With r2SCAN meta-GGA, we obtain for NiSbO₄ [Cmmm] a theoretical band gap Eg of 0.0 eV.
With r2SCAN meta-GGA, we obtain for NbPd₂ [Immm] a theoretical band gap Eg of 0.0 eV.
With HSE06 with spin-orbit coupling, we obtain for chalcopyrite ZnGeAs₂ [I4̄2d] a theoretical band gap Eg of 1.0 eV. Experiment gives ZnGeAs2 (I-42d) a band gap of 1.15 eV.
Calculations on Ba₂IrO₅ [Pnma] with HSE06 hybrid DFT yield a theoretical band gap Eg of 2.0 eV.
With HSE06 hybrid DFT, we obtain for Ba2CaTeO6 [Fm-3m] a theoretical band gap Eg of 5.3 eV.
With B3LYP, we obtain for MgZn₂S₃ [Cmc2₁] a theoretical band gap Eg of 3.9 eV.
Calculations on Ba2Mg(BO3)2 [R-3m] with HSE06 hybrid DFT yield a theoretical band gap Eg of 6.7 eV.
Calculations on PbS₃ [P2₁/m] with HSE06 hybrid DFT yield a theoretical band gap Eg of 1.1 eV.
With HSE06 hybrid DFT, we obtain for perovskite DyInO₃ (remark: 4f levels left out) a theoretical band gap Eg of 4.3 eV.
Calculations on C4N6 [Cmce] with HSE06 hybrid DFT yield a theoretical band gap Eg of 3.0 eV.
Calculations on sulvanite Cu₃NbS₄ [P4̄3m] with DD-r²SCANH with spin-orbit coupling yield a theoretical band gap Eg of 2.9 eV.
Calculations on Au3Ta7O19 [P63/m] with r²SCAN+rVV10 yield a theoretical band gap Eg of 1.5 eV.